According to PBE+D3(BJ), ordered SnS1.25Se0.75 (space group Cm) (+1.5% [010] uniaxial strain) has a cell length a of 24.28 Å, a b of 3.790 Å, a lattice parameter c of 6.439 Å, a calculated density of 5.072 g/cm3, a nearest-neighbor distance averaged over all atoms of 2.616 Å and a minimum first-shell coordination distance d_min of Sn of 2.581 Å.
According to GW (G₀W₀@PBE), Mg2ZnO3 (space group Immm) (-2.4% biaxial strain in the (010) plane) has a theoretical band gap of 5.25 eV.
At the GGA-PBE level, 4H-Ag (space group P63/mmc) (+1.5% uniaxial strain along [1-100]) shows a DOS within ~0.2 eV of EF of 0.272 states/eV per atom and a mean Fermi speed of 13.56 10⁵ m/s.
According to HSE06@PBE, Li5TaO5 (space group C2/m) has a theoretical band gap of 5.69 eV.
According to PET-MAD-S 1.6+D3(BJ) (machine-learned potential), ordered Mg0.4Cd0.2Zn0.4Te (space group Imm2) ((010)-plane biaxial strain: +1.5%) has a strain energy of 3.252 meV per atom and an average of the two in-plane principal stresses (tension taken as positive) of 1.120 GPa.
According to GGA-PBEsol, yttrium oxytelluride (Y2O2Te) (space group I4/mmm) has a cell length a of 3.889 Å, a lattice parameter c of 12.30 Å, a calculated density of 6.022 g/cm3, a nearest-neighbor distance averaged over all atoms of 2.459 Å, a minimum first-shell coordination distance d_min of O of 2.223 Å and a longest center-to-vertex distance in the O coordination polyhedron of 2.223 Å.
At the PET-OMat-S (machine-learned potential) level, Au6GaSi2 (space group P-62m) shows a formation energy per atom of 0.07 eV per atom.
According to SCAN, CrWB4 (space group P-6m2) has a DOS within ~0.4 eV of EF of 0.329 states/eV per atom.
According to RPBE+U, perovskite lutetium chromite (remark: not the ground state) has a maximum local spin moment of 2.885 Bohr magnetons. As measured, it has an ordered moment of 2.76 μB (orthorhombic perovskite (GdFeO3 type), for Cr, 1.5 K, neutron powder diffraction).
According to optB88-vdW, Sb2TeSe (space group R-3m) (remark: doubtful: it relaxed to a cell whose proportions differ from the given one's by over 8%) has a cell volume per atom of 30.3 Å3/atom.
According to GGA-PBE, VRhGe (space group P2_1/m) has a cell length a of 5.999 Å, a b of 3.980 Å, a lattice parameter c of 7.383 Å and a conventional unit-cell parameter β of 90.00 degrees.
At the GGA-PBE level, L12 AuCu3 (space group Pm-3m) shows a DOS within ~0.2 eV of EF of 0.286 states/eV per atom and a mean Fermi speed of 8.292 10⁵ m/s.
According to GGA-PBE, rock-salt SnP (space group Fm-3m) has a DOS within ~0.2 eV of EF of 0.331 states/eV per atom and a mean Fermi speed of 13.51 10⁵ m/s.
At the SCAN level, MoReS4 (space group P-6m2) shows a DOS within ~0.2 eV of EF of 0.554 states/eV per atom.
According to MEAM (force field), Fe5Co2Ni3 (space group P2/m) has a cell volume per atom of 11.5 Å3/atom.
According to GGA-PBE, Ag2TaSbO6 (space group R-3) has a me* of 0.29 m_e.